With LDA, we obtain for B2 NiGa a density of states within about 0.2 eV of the Fermi level of 0.406 states/eV per atom and a mean Fermi velocity of 7.292 10⁵ m/s.
Calculations on HfMoWC2 (R3m) with PBE yield a density of states within about 0.2 eV of the Fermi level of 0.650 states/eV per atom.
With r2SCAN, we obtain for Nb2MoRu (#123) a density of states within about 0.2 eV of the Fermi level of 0.405 states/eV per atom, a mean Fermi velocity of 4.287 10⁵ m/s, a shear modulus (Hill average) of 98.62 GPa, a Young's modulus (Hill average) of 260.0 GPa, an elastic constant C11 of 425.5 GPa and an elastic constant C12 of 153.3 GPa.
With optB88-vdW, we obtain for RhTa3 (#221) a density of states within about 0.2 eV of the Fermi level of 1.182 states/eV per atom and a mean Fermi velocity of 3.700 10⁵ m/s.
Calculations on HfMoN2 (#187) with PW91 yield a density of states within about 0.2 eV of the Fermi level of 0.610 states/eV per atom and a mean Fermi velocity of 2.816 10⁵ m/s.
Calculations on zincblende Sn0.5Ge0.5 (ε_biax = -0.8% in the (001) plane) with LDA yield a density of states within about 0.2 eV of the Fermi level of 0.057 states/eV per atom.
Calculations on A15 V3Si with PBEsol yield a density of states within about 0.2 eV of the Fermi level of 1.483 states/eV per atom, a shear modulus (Hill average) of 34.93 GPa, a Young's modulus (Hill average) of 99.24 GPa, an elastic constant C11 of 231.0 GPa, an elastic constant C12 of 197.2 GPa and an elastic constant C44 of 56.49 GPa. As measured, V3Si (Pm-3n) has a Young's modulus of 213 GPa (ultrasonic), a C11 of 233.6 GPa (single crystal, 77 K, ultrasonic), a C12 of 151 GPa (single crystal, 77 K, ultrasonic) and a C44 of 80.9 GPa (300 K).
Calculations on hcp Mg (P63/mmc) with revTPSS yield a density of states within about 0.2 eV of the Fermi level of 0.408 states/eV per atom and a mean Fermi velocity of 9.803 10⁵ m/s.
With PW91, we obtain for InGaSb2N4 (I-4) a density of states within about 0.2 eV of the Fermi level of 0.374 states/eV per atom.
Calculations on AlB2-type YB2 (under 4 GPa) with PBEsol yield a density of states within about 0.2 eV of the Fermi level of 0.332 states/eV per atom, a mean Fermi velocity of 5.969 10⁵ m/s, a shear modulus (Hill average) of 170.0 GPa, a Young's modulus (Hill average) of 392.0 GPa, an elastic constant C11 of 408.2 GPa and an elastic constant C12 of 52.74 GPa.
With PBEsol, we obtain for LiCoTe2 (#166) a density of states within about 0.2 eV of the Fermi level of 0.506 states/eV per atom and a mean Fermi velocity of 2.727 10⁵ m/s.
Calculations on C15 ZrMo2 (#227) ((001) biaxial strain, ε∥ = +2.4%, ε⊥ = 0) with PBE yield a density of states within about 0.2 eV of the Fermi level of 0.590 states/eV per atom, an energy relative to the unstrained cell of 25.77 meV/atom and a mean in-plane stress, positive in tension of 8.890 GPa.
Calculations on monteponite (CdO) (+2.4% axial strain in the [111] direction) with SCAN yield a density of states within about 0.2 eV of the Fermi level of 0.016 states/eV per atom.
Calculations on ordered Ta0.5Nb0.5N (#187) with LDA (VWN) yield a density of states within about 0.2 eV of the Fermi level of 0.084 states/eV per atom.
With PBEsol+SOC, we obtain for Ba (Im-3m) (at 3 GPa) a density of states within about 0.2 eV of the Fermi level of 1.313 states/eV per atom and a mean Fermi velocity of 4.131 10⁵ m/s.
Calculations on AlB2-type ZrB2 with PBEsol yield a density of states within about 0.2 eV of the Fermi level of 0.103 states/eV per atom, a shear modulus (Hill average) of 242.7 GPa, a Young's modulus (Hill average) of 550.5 GPa, an elastic constant C11 of 585.8 GPa, an elastic constant C12 of 58.04 GPa and an elastic constant C13 of 129.5 GPa. As measured, ZrB2 (P6/mmm) has a shear modulus of 221.2 GPa, a Young's modulus of 450 GPa (ceramic), a C11 of 567.8 GPa (single crystal, 300 K), a C12 of 56.9 GPa (single crystal, 300 K) and a C13 of 120.5 GPa (single crystal, 300 K).